Compound  Symmetry  Case  Theory  Atomic volume [Å^3/atom]  observed
PbZnSeTe  R3m, no. 160  -  r2SCAN+rVV10+SOC  31.7  -
fluorite-type PtSn2  -  -  MS2  22.0  volume 22.19 Å³/atom (diffraction)
AlInN2  P3m1  -  MACE-MPA-0 (machine-learned potential)  13.2  -
Sr2ZrSnS6 (strontium zirconium tin sulfide)  P-3m1, no. 164  at 4.5 GPa  PBEsol  21.7  -
HfSi5C6  P3m1  -  GFN1-xTB (tight binding)  12.1  -
K2SnF4  I4/mmm  -  PBEsol  20.8  -
Nb2WMoSe8 (niobium tungsten molybdenum selenide)  Imm2, no. 44  -3% biaxial strain in the (010) plane  PBE+D3(BJ)  19.5  -
InGaAlAs3 (indium gallium aluminum arsenide)  P3m1, no. 156  -  SevenNet-l3i5 (machine-learned potential)  25.7  -
GaScAl2O6 (gallium scandium aluminum oxide)  Imm2, no. 44  -  r²SCAN  9.3  -
Ge2SbGaTe5  P3m1  +1.5% biaxial strain in the (0001) plane  rev-vdW-DF2  28.7  -
cadmium metasilicate  C2/m, no. 12  -  PBE+D3(BJ)  12.1  CdSiO3 (P21/c): volume 12.62 Å³/atom (293 K, diffraction)
LaPrZn6Si4 (lanthanum praseodymium zinc silicide)  P6/mmm, no. 191  -1.2% biaxial strain in the (0001) plane  PET-OMat-S (machine-learned potential)  18.2  -